DFT results

GFN1-xTB (tight binding) predicts that h-BN (P63/mmc) (at 4.5 GPa) has a cell volume per atom of 7.9 Å^3/atom. Experiment gives BN (P63/mmc) at ambient pressure a volume of 9.04 Å³/atom (diffraction).